Computed values

1. orthorhombic Ca3ZnO4 (Cmmm, no. 65): DFT-PBEsol mean atomic volume 12.6 Å³ per atom
2. monoclinic Ag2CdGeSe2Te2 (C2, no. 5): DFT (LDA) (remark: doubtful: the gap is so narrow that the bands may be crossed or inverted) theoretical lowest direct band-gap energy E_dir 0.052 eV
3. rhombohedral Sr3Ta2O8 (R-3m, no. 166): EV93 (remark: doubtful) hole conductivity effective mass (directional harmonic mean) 2.410 mₑ
4. In2GaAlSb4 (P-4m2): PET-OMAD-S (machine-learned potential) C44 30.48 GPa, Poisson's ratio from the Hill-averaged bulk and shear moduli 0.276, Vickers hardness (empirical model) 3.514 GPa, polycrystalline longitudinal elastic wave velocity v_l 3.756 km s⁻¹, polycrystalline transverse sound velocity 2.088 km s⁻¹, Debye temperature from elastic constants 218.9 K
5. CaRu2Al3 (P4/mmm): DFT-PBEsol DOS near E_F (about ±0.2 eV) 0.588 states/eV per atom
6. orthorhombic NiMn (Pmmn, no. 59): HISS DOS near E_F (about ±0.4 eV) 0.652 states/eV per atom
7. cubic yttrium orthoniobate (YNbO4) (F-43m, no. 216): DD-r2SCANH theoretical energy gap 8.76 eV; vs expt.: YNbO4 (C2/c): optical gap 4.3 eV (luminescence excitation spectrum)
8. cubic disodium oxide (Na2O) (Fm-3m, no. 225): DFT-PBEsol mean atomic volume 14.2 Å³ per atom; vs expt.: volume 14.25 Å³/atom (diffraction)